Simulation summary

orthorhombic bismuth telluride chloride [Pmmn, #59] by r2SCAN+rVV10 → theoretical bandgap 0.71 eV [lab value: BiTeCl (P63mc): band gap 0.77 eV (an absorption edge that doping may raise slightly, at 5 K, by infrared transmission, on thin flakes)]
KPdP [P4/mmm] by r2SCAN → theoretical bandgap 0.00 eV
monoclinic MgHf$_2$S$_4$ (magnesium hafnium sulfide) [P2/m, #10] by r2SCAN → theoretical bandgap 0.00 eV
Ca2YbTl2H2 [I4/mmm] by r2SCAN → theoretical bandgap 0.00 eV
hexagonal Rb-Ag-Bi compound Rb$_2$AgBi [P6$_3$/mmc, #194] by HSE06 → theoretical bandgap 0.00 eV
GeSe [Pnma] by HSE06 → theoretical bandgap 1.34 eV [lab value: GeSe (orthorhombic): band gap 1.2 eV (approximate value)]
orthorhombic PbGa$_2$O$_4$ (lead gallium oxide) [Ama2, #40] by HSE06 → theoretical bandgap 4.78 eV
monoclinic ditellurium chloride [C2/m, #12] by HSE06 → theoretical bandgap 1.23 eV